Benchmark for monazite-type CeVO4 (P21/c)

Volume. Calculations give 13.59 Å³/atom with r2SCAN+U. Experiment gives 13.61 Å³/atom (diffraction).